Simulation summary

1. δ-HfN, P = 4.5 GPa: GGA-PBE volume 11.5 Å³ per atom [lab value: HfN (Fm-3m) at ambient pressure: volume 11.53 Å³/atom (diffraction)]
2. Pb₂SnC₃ (#44): PET-MAD-S 1.6 (machine-learned potential) bulk modulus 96 GPa
3. NiO (#166): PET-OMat-S (machine-learned potential) volume 9.4 Å³ per atom [lab value: NiO (Fm-3m): volume 9.08 Å³/atom (diffraction)]
4. Al₄PAs₂Sb (#38): PET-OMat-S (machine-learned potential) (remark: without LO-TO splitting) top optical phonon 380 cm⁻¹
5. RuTiSr₂O₆ (#87), +3% [001] uniaxial strain: SevenNet-0 (machine-learned potential) energy relative to the unstrained cell 5.676 meV/atom, uniaxial stress, positive in tension 4.795 GPa
6. As2S3 (C2/m): GW (G0W0 from PBE) calculated band gap 1.29 eV [lab value: As2S3 (amorphous): optical gap 2.28 eV (300 K, photon energy where absorption coefficient is 100 cm-1, optical absorption)]
7. Mo₃WZrHf (#160), +3% biaxial strain parallel to (0001): PET-OMat-S (machine-learned potential) energy relative to the unstrained cell 28.53 meV/atom, mean in-plane stress, positive in tension 8.032 GPa
8. cubic SnMg₂: r²SCAN shear modulus (Hill average) 36.72 GPa, Young's modulus (Hill average) 87.33 GPa, elastic constant C11 89.25 GPa, elastic constant C12 25.61 GPa, elastic constant C44 40.40 GPa [lab value: shear modulus 34.2 GPa (single crystal, isotropic average of measured single-crystal elastic constants), C11 82.4 GPa (sound velocities), C12 20.8 GPa (sound velocities), C44 36.6 GPa (300 K)]
9. TiSeS (#164), +0.8% [11-20] uniaxial strain: LDA density of states within about 0.2 eV of the Fermi level 0.267 states/eV per atom
10. Ti₈C₅ (#166): SevenNet-l3i5 (machine-learned potential) energy of formation -0.81 eV per atom
11. SiO₂ (#139), P = 6 GPa: non-SCC DFTB (tight binding) volume 16.0 Å³ per atom [lab value: SiO2 (P3221) at ambient pressure: volume 12.56 Å³/atom (diffraction)]
12. GaMg₃N (#221): GGA-PBEsol lattice constant a 4.258 Å, density 3.369 g/cm³, mean distance to the nearest neighbour 2.305 Å
13. antifluorite K₂O, -0.8% [111] uniaxial strain: PET-OMAD-S (machine-learned potential) volume 21.1 Å³ per atom [lab value: unstrained K2O (Fm-3m): volume 22.22 Å³/atom (diffraction)]
14. K3Na3Au6As4 (Cm): GGA-PBEsol density 6.934 g/cm³, mean distance to the nearest neighbour 2.781 Å, lattice constant a 13.77 Å, lattice constant b 5.913 Å, lattice constant c 10.14 Å, β of the conventional cell 104.7 °
15. VS2, sheet: GGA-PBEsol (remark: doubtful) density of states within about 0.2 eV of the Fermi level 0.472 states/eV per atom
16. Co₂Rh (#12): LDA calculated band gap 0.00 eV
17. SnZrCa₂O₆ (#160): MACE-MPA-0+D3(BJ) (machine-learned potential) (remark: without LO-TO splitting) top optical phonon 806 cm⁻¹
18. FeBi₂LaO₆ (#146), P = 20 GPa: LAK net moment 0.50 μB per atom
19. BiSnBaNaO₆ (#216): GGA-PBE density 6.539 g/cm³, mean distance to the nearest neighbour 2.261 Å, lattice constant a 8.402 Å, mean distance from the Sn site to its 6 nearest neighbours 2.078 Å
20. Ru, +3% biaxial strain parallel to (10-10): GFN1-xTB (tight binding) energy relative to the unstrained cell 35.41 meV/atom, mean in-plane stress, positive in tension 11.81 GPa
21. SnGe3S4 (Pm), +1% uniaxial strain along [100]: HSE06 (remark: doubtful) calculated band gap 0.44 eV [lab value: Ge0.75Sn0.25S (Pnma): band gap 1.4 eV (nanostructure, diffuse reflectance)]
22. Ba3Cd2Sb4 (C2/m), +2% uniaxial strain along [010]: WC energy relative to the unstrained cell 1.382 meV/atom, uniaxial stress, positive in tension 0.652 GPa
23. TaTiBa₂O₆ (#123): r²SCAN volume 13.3 Å³ per atom
24. VCr₂As₂I₂ (#12), -1% biaxial strain parallel to (001): SevenNet-0 (machine-learned potential) volume 22.9 Å³ per atom
25. CdBrI, atomically thin sheet, in-plane strain: +1.6%, biaxial: r²SCAN energy relative to the unstrained cell 2.917 meV/atom, mean in-plane stress, positive in tension 0.580 N/m
26. A15 SnTa₃: r²SCAN density of states within about 0.2 eV of the Fermi level 1.086 states/eV per atom
27. 2H-SnS₂ (#164): PBE+D3(BJ) static permittivity 15.4 [lab value: static permittivity 6.2 (along c)]
28. MnRb₃F₆ (#139): PET-OMat-S (machine-learned potential) (remark: without LO-TO splitting) top optical phonon 559 cm⁻¹
29. CoRh (#166): LDA density of states within about 0.2 eV of the Fermi level 1.556 states/eV per atom, mean Fermi velocity 3.560 10⁵ m/s, spin polarisation near the Fermi level -13.96 %, largest spin moment on one atom 1.733 μB
30. CoCdO₂ (#166), +1.2% biaxial strain parallel to (0001): PET-OMat-S (machine-learned potential) volume 11.8 Å³ per atom
31. RhIr₃Mn₄Si₄ (#6): GGA-PBEsol density of states within about 0.4 eV of the Fermi level 0.513 states/eV per atom, spin polarisation near the Fermi level -18.28 %, largest spin moment on one atom 3.343 μB
32. ScGa₂InN₄ (#156): GW (G0W0 from PBE) calculated band gap 1.97 eV